First-principles data

With GGA-PBEsol, we obtain for Cd₂InGa₃O₈ (#166) an εs of 12.0.

With r²SCAN, we obtain for CdZn₃Se₃Te (#8) an electron effective mass of 0.12 mₑ.

Calculations on ordered In₀.₄Ga₀.₆N (#119) with r²SCAN (remark: without LO-TO splitting) yield a highest phonon wavenumber at q = 0 (without LO–TO splitting) of 673 1/cm.

Calculations on C₃BrN (#11) with PET-OMAD-S+D3(BJ) (machine-learned potential) yield a mean atomic volume of 17.7 Å³ per atom.

With MACE-MPA-0 (machine-learned potential), we obtain for Cu₃Rh (#194) a ΔEf of 0.04 eV per atom.

Calculations on Ba₂IrZnO₆ (#225) (at p = 6 GPa) with PBEsol+SOC (remark: not the ground state) yield a magnetic moment per atom of 0.00 Bohr magnetons per atom.

Calculations on La₃Au₃Bi₂SbH₃ (#146) with LDA (remark: doubtful: the gap is so narrow that the bands may be inverted) yield an electron effective mass of 0.93 mₑ.

Calculations on Rb₄Na₂AsP (#187) with GGA-PBEsol yield a ΔEf of -0.28 eV per atom.

Calculations on Y2ScInN4 (P4mm) with PET-MAD-S 1.6 (machine-learned potential) yield a mean atomic volume of 13.4 Å³ per atom.

Calculations on BaAuNiGa (#160) with MACE-MPA-0 (machine-learned potential) yield a ΔEf of -0.36 eV per atom.

With rVV10, we obtain for Mo₃S₅Te (#157) (lattice parameters set to Hf₃S₅Te values) (remark: doubtful: a control may not isolate what it is meant to, or may not be quite as described) a density of states within about 0.2 eV of the Fermi energy of 0.678 states/eV per atom.

With N12-SX, we obtain for CaTa₂O₆ (calcium metatantalate) (#162) a calculated direct band gap of 6.000 eV.

With HSE06, we obtain for LaZnAsO (R-3m) a calculated band gap of 1.78 eV. As measured, LaZnAsO (P4/nmm) has an optical gap of 1.5 eV (direct allowed; weak absorption tail below 3 eV, assigned with bulk data and calculations, optical absorption).

With r²SCAN, we obtain for LaRh₂ZnIn₂ (#66) a mean atomic volume of 20.3 Å³ per atom.

Calculations on NbCd₃ (#221) with LDA yield a mean atomic volume of 18.3 Å³ per atom. In the lab, it shows a volume of 18.72 Å³/atom (diffraction).

Calculations on NbPt₂ (#139) with rMS-RPBEl yield a density of states within about 0.2 eV of the Fermi energy of 0.451 states/eV per atom and an average Fermi velocity of 4.832 10⁵ m/s.